Computed values

When BaSr3Ge2 (Pmc21) is calculated with r²SCAN, the static dielectric constant ε_0 is 29.
We ran r²SCAN and r²SCAN+rVV10 on AgGaSiSe₄ (I4̄, No. 82) and found that its static dielectric constant ε_0 is 10.
We ran r²SCAN and r²SCAN+rVV10 on La4SeS5 (Immm) and found that its static dielectric constant ε_0 is 18.
We ran r²SCAN on SrZnAsO (P-3m1) and found that its static dielectric constant ε_0 is 12.
We ran r²SCAN and r²SCAN+rVV10 on In₂TeSe₂ (I4₁md, No. 109) and found that its static dielectric constant ε_0 is 9.
When Na₂MnGeO₄ (Pc, No. 7) is calculated with r²SCAN+U and HSE06, the static dielectric constant ε_0 is 6.
When FeGaF₆ (R3̄, No. 148) is calculated with r²SCAN+U and HSE06, the static dielectric constant ε_0 is 7.
When C₃H₈ON₂ (Fdd2, No. 43) is calculated with r²SCAN and r²SCAN+rVV10, the static dielectric constant ε_0 is 3.
We ran r²SCAN on CaNb₂O(P₄O₁₃)(P₂O₇) (C2/m, No. 12) and found that its static dielectric constant ε_0 is 8.
Experiment gives Fe2SiO4 (Pnma) a static permittivity of 8.58 (along b, two-terminal capacitance at 1 MHz). When iron orthosilicate (Fe₂SiO₄) (R3̄, No. 148) is calculated with r²SCAN+U and HSE06, the static dielectric constant ε_0 is 10.
We ran r²SCAN on BaGa(BO3)F2 (P63/m) and found that its static dielectric constant ε_0 is 10.
When LaWO₄Cl (Pnma, No. 62) is calculated with r²SCAN, the static dielectric constant ε_0 is 19.
When Y₃FeAlS₇ (P6₃, No. 173) is calculated with r²SCAN and HSE06, the static dielectric constant ε_0 is 16.
When CaZr(SO₄)₃ (R3c, No. 161) is calculated with r²SCAN, the static dielectric constant ε_0 is 7.
We ran r²SCAN+U+rVV10 and HSE06 on InVSbF6 (P3) and found that its static dielectric constant ε_0 is 16.
When CdZn₄Te₄S (Imm2, No. 44) is calculated with r²SCAN and r²SCAN+rVV10, the static dielectric constant ε_0 is 10.
When GeSiON₂ (Cm, No. 8) is calculated with r²SCAN, the static dielectric constant ε_0 is 7.
We ran r²SCAN on Ba₂LaBiO₆ (R3̄, No. 148) and found that its static dielectric constant ε_0 is 26.
We ran r²SCAN and r²SCAN+rVV10 on Sc2Te3 (P21/m) and found that its static dielectric constant ε_0 is 19.
When Na5Dy4Si4O16F (I-4) is calculated with r²SCAN, the static dielectric constant ε_0 is 11.
We ran r²SCAN+U and HSE06 on potassium hexachloromanganate(IV) (K₂MnCl₆) (Fm3̄m, No. 225) and found that its static dielectric constant ε_0 is 7.
We ran r²SCAN+U and HSE06 on Y₄MgMn₃O₁₂ (P1̄, No. 2) and found that its static dielectric constant ε_0 is 18.
When SrAg₂SiSe₄ (I222, No. 23) is calculated with r²SCAN and r²SCAN+rVV10, the static dielectric constant ε_0 is 13.
We ran r²SCAN on Ca2MgS3 (Immm) and found that its static dielectric constant ε_0 is 21.